First-principles data

InK3Sb2 (Ibam) by r²SCAN+rVV10 → net magnetic moment μ 0.00 μB/atom
F4Fe (R-3c) by r²SCAN+U → highest magnetic moment on any atom 3.19 μB, magnetization 0.00 T, energy advantage of parallel spin alignment over the best alternative arrangement -16 meV per magnetic atom
Be3Ru(010) (P2_1/c) by r2SCAN → surface energy per unit area 2.84 J/m2
B2IrW2 (Pnnm) by r2SCAN → bulk elastic modulus 354 GPa
HgTe3 (Im-3m) by r²SCAN+rVV10 → transport spin polarization (negative if minority spins dominate) 0.00 %, root mean square Fermi velocity 13.51 10⁵ m/s, minimum plasma energy ħω_p over all directions 7.32 eV, ρ × λ 13.1 10⁻¹⁶ Ω m², ρλ along the best axis 13.1 10⁻¹⁶ Ω m², resistivity times electron mean free path along the axis where the product is largest 13.1 10⁻¹⁶ Ω m²
Cu2O3Si (Cmc2_1) by strained cells' levels (r²SCAN, without spin-orbit coupling) → hole deformation potential 1.5 eV
CuO6Ta2 (Pbcn), temperature: 300 by Boltzmann equation in r²SCAN+U (remark: without scattering by spins) → mean phonon thermal conductivity κ_ph at 300 K calculated using r2SCAN with a Hubbard U correction 4.94 W m⁻¹ K⁻¹, κ_lat along the lowest-conductivity axis (T = 300 K, BTE, r²SCAN+U) 3.47 W m⁻¹ K⁻¹, lattice thermal conductivity anisotropy κ_max/κ_min at 300 K (r2SCAN+U, BTE) 1.66
ordered GaSb0.8P0.2 (I-4), temperature: 900, bands: hse06, carriers: electrons, doping: 19 by AMSET without the carriers' screening of phonons (r²SCAN's bands fitted to HSE06's, with spin-orbit coupling) → electron POP scattering rate at 900 K (undoped crystal) 15.1 per ps, n-type Seebeck coefficient S (10¹⁹ cm⁻³, 900 K, AMSET) -329 μV K⁻¹
Cd6Cs6Te11 (Pbam) by r²SCAN+rVV10 → calculated density 5.08 g/cm^3, energy above the lowest-energy combination of other phases 22 meV/atom, cohesive energy 2.61 eV atom⁻¹
BiO6VW (Pna2_1) by r²SCAN+U → mean atomic volume 12.3 Å³ per atom
Ge2Li2ScY (P-4m2) by HSE06 → calculated band gap 0.00 eV
O2Pd(120) (Pnnm) by r²SCAN+rVV10 → surface energy per unit area 1.68 J/m2
Na6Cu3Ti2SnO12 (C2/m) by r²SCAN+U → calculated density 4.68 g/cm^3, energy above the lowest-energy combination of other phases 38 meV/atom
BeS4Zn3 (P-43m) by G0W0 with spin-orbit coupling → calculated band gap 4.41 eV
cubic BaO3Zr, start: r²SCAN, carriers: electrons by G₀W₀@r²SCAN, with spin-orbit coupling where it matters, at 300 K → electron DOS effective mass (G0W0) 0.99 m_0
TiTaB2 (Pmc21), gap: HSE06 by PBEsol, with independent particles → thickness giving an optical density (OD) of 3 at a wavelength of 193 nm 47 nm, film refractive index at 193 nm 2.09, Im(ñ) of the film at 193 nm 2.22
ordered Ga0.25Al0.75N (Cm) by r2SCAN → calculated density 4.03 g/cm^3, energy above the lowest-energy combination of other phases 5 meV/atom, cohesive energy 5.48 eV atom⁻¹
Sb2SnZn (I-42d) by r²SCAN+rVV10 → E_f -0.08 eV atom⁻¹
WSi2As4 (P-6m2) by r2SCAN → E_f -0.08 eV atom⁻¹
H2Mg (Cmce) by HSE06 → calculated lowest direct bandgap 5.04 eV
Be10ScTi (P6/mmm) by r2SCAN → bulk elastic modulus 120 GPa
CuLaO2 (Pnma) by r2SCAN → max. principal κ_L (300 K, BTE, r2SCAN) 5.55 W m⁻¹ K⁻¹
Ba2Pd(101) (I4_1/amd) by r2SCAN → WF 2.25 eV
Be5HgI12 (I222) by r2SCAN → E_f -0.60 eV atom⁻¹
Cu2Se2Tl (I4/mmm) by linear response in r²SCAN → EPC constant λ calculated with r2SCAN 0.27
B5Lu3O12 (Pmna) by r2SCAN → elastic shear modulus 124 GPa, tensile modulus 310 GPa
SrIr2O7 (Imma) by r2SCAN → calculated density 6.86 g/cm^3, energy above the lowest-energy combination of other phases 76 meV/atom, cohesive energy 4.79 eV atom⁻¹, total DOS at the Fermi energy 0.26 per eV per atom
F12K2Pb3Th (P-6) by HSE06 → calculated band gap 6.30 eV
Ge2Te3 (R-3m) by G₀W₀@r²SCAN → τ_e at 2 eV (G₀W₀) 14.6 fs, inelastic mean free path of electrons at 2 eV from one-shot GW 6.6 nm, inelastic mean free path of electrons at 5 eV from one-shot GW 1.6 nm, G0W0 quasiparticle lifetime of holes 2 eV below the Fermi level 3.7 fs, hole λ_inel (2 eV, G₀W₀) 2.4 nm
In2S4Tl (Fd-3m) by r2SCAN → root mean square Fermi velocity 4.64 10⁵ m/s, plasma frequency ω_p along a 2.54 eV, Drude plasma frequency for E ∥ b 2.54 eV, ω_p,c 2.54 eV
Cr2MnO4 (Fd-3m) by r²SCAN+U → net magnetic moment μ 0.14 μB/atom; vs measured: saturation moment per atom 0.1714 μB (net low-temperature moment based on neutron diffraction)
Rb2O2 (Immm) by r2SCAN → E_f -1.12 eV atom⁻¹; vs measured: formation enthalpy -472 kJ/mol (298 K)